formula & space group & system & functional & remark & result & measured \\
\hline
MgLiKS2 & I-4m2 & - & DFT-LDA & - & calculated lowest direct bandgap 3.167 eV & - \\
CdHfO3 & R-3 & - & DD-RSH-CAM & - & calculated lowest direct bandgap 6.033 eV & - \\
Ca4O3 & P-43m & - & DFT (PBEsol) & - & calculated lowest direct bandgap 0.958 eV & - \\
Al3BSb4 & Pmm2 & - & DFT-LDA & - & calculated lowest direct bandgap 0.378 eV & - \\
Ag4Zn2Si2Se3S5 & P1 & +4.5% uniaxial strain along [100] & GW (G₀W₀@r2SCAN) & - & calculated lowest direct bandgap 2.456 eV & - \\
Ga4NP2As & P-4m2 & - & WC & - & calculated lowest direct bandgap 0.267 eV & - \\
ThNBr & P4/nmm & -1.5% (001) biaxial strain & r2SCAN+D3(BJ) & - & calculated lowest direct bandgap 3.081 eV & - \\
rhombohedral GaLaO3 & - & +3.6% (0001) biaxial strain & HSE06 hybrid DFT & - & calculated lowest direct bandgap 4.700 eV & unstrained GaLaO3 (orthorhombic perovskite, Pnma): band gap = 4.4 eV \\
B2NP & P3m1 & (10-10) plane strained biaxially by +3%, remaining dimensions unchanged & HSEsol & - & calculated lowest direct bandgap 1.419 eV; E(ε) − E(0) 29.46 meV/atom; ⟨σ∥⟩ (tension positive) 17.44 GPa & - \\
hexagonal Ga2S3 & - & (0001) plane strained biaxially by +2%, remaining dimensions unchanged & HSE06 hybrid DFT & - & calculated lowest direct bandgap 2.879 eV & unstrained Ga2S3 (monoclinic, Cc): band gap = 3.05 eV (single crystal, 300 K, thermoreflectance) \\
SnSi2Ge3 & P3m1 & - & HISS+SOC & doubtful: the gap is so narrow that the bands may be crossed or inverted & calculated lowest direct bandgap 0.083 eV & - \\
zinc-blende BeSe & F-43m & sheared by +3% between the [001] and [110] axes & DD-RSH-CAM & - & calculated lowest direct bandgap 5.604 eV & unstrained BeSe (zincblende, F-43m): smallest direct gap = 5.5 eV (direct gap at zone centre) \\
Ag2SeI4 & I4/m & - & r2SCAN+D3(BJ)-ATM & - & calculated lowest direct bandgap 1.696 eV & - \\
Ti3S5Te & P31m & - & mTASK & - & calculated lowest direct bandgap 0.759 eV & - \\
K6B2AsP3 & P1 & - & revM06 & - & calculated lowest direct bandgap 3.748 eV & - \\
Cd2MgSe3 & P3m1 & - & GLLB-SC & - & calculated lowest direct bandgap 2.030 eV & - \\
NbCsCl6 & R-3 & - & DD-PBE0+SOC & - & calculated lowest direct bandgap 4.973 eV & - \\
ordered Ga2CS0.5Se0.5 & I-4 & in the Al4C2SSe lattice & HSE12s & - & calculated lowest direct bandgap 2.150 eV & - \\
AlP & P42/mnm & - & GW (G₀W₀@r2SCAN) & - & calculated lowest direct bandgap 2.896 eV & AlP (F-43m): smallest direct gap = 3.6 eV (298 K, at zone centre) \\
Pb2TiS3Se3 & P3m1 & - & r2SCAN+D3(BJ) & doubtful: the gap is so narrow that the bands may be crossed or inverted & calculated lowest direct bandgap 0.446 eV & - \\
Y2CN2O2 & P-3m1 & - & HSE06 hybrid DFT & - & calculated lowest direct bandgap 5.228 eV & - \\
CdS & P42/mnm & - & evGW@r2SCAN & - & calculated lowest direct bandgap 2.651 eV & CdS (wurtzite, P63mc): band gap = 2.42 eV (at Γ) \\
CuLaS2 & P3m1 & at 2 GPa & DFT (PBEsol) & - & calculated lowest direct bandgap 1.863 eV & - \\
MgS2 & Pa-3 & -1% (001) biaxial strain & r2SCAN0 & - & calculated lowest direct bandgap 4.686 eV & - \\
ZrCa6Se8 & Fm-3m & -2.4% (111) biaxial strain & HSE06 hybrid DFT & - & calculated lowest direct bandgap 2.383 eV & - \\
Al2GaN3 & I4/mmm & -0.8% (001) biaxial strain & r2SCAN meta-GGA & - & calculated lowest direct bandgap 4.270 eV & Al2GaN3 (alloy, P63mc): band gap = 4.87 eV (film, optical transmittance and reflectance) \\
MoCaO4 & Cmcm & - & HSE06 hybrid DFT & - & calculated lowest direct bandgap 5.223 eV & MoCaO4 (tetragonal scheelite, I41/a): band gap = 4.5 eV (single crystal, optical absorption) \\
MgKRbH4 & I4mm & at 10 GPa & PBE0 & - & calculated lowest direct bandgap 5.656 eV & - \\
Al4AsSb3 & Amm2 & at 1 GPa & DFT-LDA & - & calculated lowest direct bandgap 0.417 eV & - \\
ordered Sn0.5Ge0.5O2 & I-4m2 & at 20 GPa & DSH & - & calculated lowest direct bandgap 6.342 eV & - \\
Sr2ZnTe2F2 & P-4m2 & - & mBEEF & - & calculated lowest direct bandgap 2.307 eV & - \\
YCd2SbO6 & R3 & - & LDA (VWN) & - & calculated lowest direct bandgap 1.800 eV & - \\